Simulation summary

PBEsol run on HfW5N6 (No. 12) finished: DOS within ~0.4 eV of E_F = 0.419 states/eV per atom
r²SCAN+D3(BJ) run on tetragonal BaTiO3 (P4mm), +2.4% biaxial strain in the (100) plane finished: E_strain = 9.997 meV per atom, direction-averaged in-plane stress σ_ip (positive for tension) = 4.872 GPa
PBE run on ZrNiAuIn (No. 99) finished: calculated energy band gap = 0.00 eV
WC run on PbHgTe2 (R-3m), at 1 GPa finished: DOS within ~0.2 eV of E_F = 0.368 states/eV per atom, average electron speed at the Fermi level = 6.931 10⁵ m/s
PBE run on Os3Ga (No. 194) finished: volume per atom = 14.4 Å3/atom
LDA run on HfO2 (No. 152) finished: calculated energy band gap = 4.35 eV [expt.: HfO2 (monoclinic, P21/c): band gap = 5.8 eV]
PBE0 run on rock salt SrSe (No. 225), uniaxial strain ε = +1.2% along [001] finished: calculated energy band gap = 4.15 eV [expt.: unstrained SrSe (NaCl structure, Fm-3m): band gap = 3.81 eV (2 K, indirect, X-Gamma)]
PBE run on MnCo (R-3m) finished: DOS within ~0.4 eV of E_F = 1.628 states/eV per atom, DOS spin polarization near E_F = 4.53 %, maximum site-projected spin moment = 0.551 Bohr magnetons
Tersoff (force field) run on ZnO (P42/mnm), at 3 GPa finished: lowest q = 0 optical phonon frequency ν_opt (minus sign if imaginary) = -294.3 cm⁻¹
r²SCAN+D3(BJ) run on trigonal Te, -1.6% (0001) biaxial strain finished: lowest q = 0 optical phonon frequency ν_opt (minus sign if imaginary) = 88.68 cm⁻¹
MACE-MPA-0 (machine-learned potential) run on TaW4GeSi9 (No. 107) finished: enthalpy of formation = -0.32 eV per atom
PBEsol run on InSbSeTe2, 2D slab (remark: doubtful: it includes the strain energy of another functional's geometry) finished: enthalpy of formation = -0.21 eV per atom
HSE06 run on SiGe5P8 (No. 6) finished: calculated smallest valence-to-conduction band gap at the same k-point = 0.476 eV
PBE+D3(BJ) run on In2SeS (P3m1) finished: bulk modulus = 30 GPa
WC run on Sc2ZnO4 (No. 160) finished: calculated smallest valence-to-conduction band gap at the same k-point = 2.824 eV
PET-OMAD-S (machine-learned potential) run on Ge9Si (No. 160), -3.6% (0001) biaxial strain finished: volume per atom = 21.3 Å3/atom
r2SCAN run on Ni3SeO6 (No. 146) (remark: not the ground state) finished: lowest q = 0 optical phonon frequency ν_opt (minus sign if imaginary) = 174.6 cm⁻¹
r²SCAN+D3(BJ) run on Bi5Sb3Se12 (No. 6), +1.8% shear deformation between [100] and [010] finished: mean nearest-neighbor separation = 2.724 Å, distance from selenium to the closest atom in its first coordination shell = 2.612 Å, distance from Se to its farthest first-shell neighbor = 3.237 Å
PBE run on NbWMo (P3m1), -2% biaxial strain in the (0001) plane finished: average electron speed at the Fermi level = 7.649 10⁵ m/s
PET-OMAD-S (machine-learned potential) run on W2MoSi6 (C222), +1% biaxial strain in the (100) plane finished: E_strain = 3.796 meV per atom, direction-averaged in-plane stress σ_ip (positive for tension) = 4.445 GPa
SevenNet-0 (machine-learned potential) run on Cr4C3N (No. 221) (remark: not the ground state) finished: volume per atom = 8.6 Å3/atom
PBEsol run on InGaO3 (No. 161), keeping the InAlO3 lattice finished: calculated energy band gap = 2.25 eV [expt.: unstrained InGaO3 (β-Ga2O3 type, C2/m): band gap = 3.3 eV (approximate)]
PBE run on fluorite-type CoSi2 (No. 225) (remark: without LO-TO splitting) finished: top zone-centre optical mode = 332 cm⁻¹
PBEsol run on Cu2Co3Ni3 (P-4m2) finished: volumetric mass density = 9.372 g cm⁻³, mean nearest-neighbor separation = 2.460 Å, lattice parameter a = 3.491 Å, unit-cell edge length c = 6.977 Å, ⟨d_NN⟩ (Cu site, 12-fold coordination) = 2.468 Å
LDA run on In4Se3S (No. 221), uniaxial strain ε = +3% along [111] finished: volume per atom = 23.5 Å3/atom
PET-OMat-S (machine-learned potential) run on Ti2NbC2N (No. 107) (remark: without LO-TO splitting) finished: top zone-centre optical mode = 643 cm⁻¹
PET-OMAD-S (machine-learned potential) run on ZrWC2 (No. 166) finished: enthalpy of formation = -0.50 eV per atom
PBE run on zinc blende AgBr, +1.5% (001) biaxial strain finished: volume per atom = 31.5 Å3/atom [expt.: unstrained AgBr (Fm-3m): volume = 24.04 Å³/atom (diffraction)]
PET-OMat-S (machine-learned potential) run on NaTiSSe (No. 25), +1% (001) biaxial strain finished: volume per atom = 27.3 Å3/atom
PBEsol run on BiSb (No. 160) finished: lowest q = 0 optical phonon frequency ν_opt (minus sign if imaginary) = 85.35 cm⁻¹
PBEsol run on MnFe2Ni9 (No. 65), +1.5% (100) biaxial strain finished: distance from Ni to its farthest first-shell neighbor = 2.549 Å, out-of-plane strain normal to (100) = -0.955 %
PBEsol run on CdHgZn2S4 (No. 156) finished: volume per atom = 22.1 Å3/atom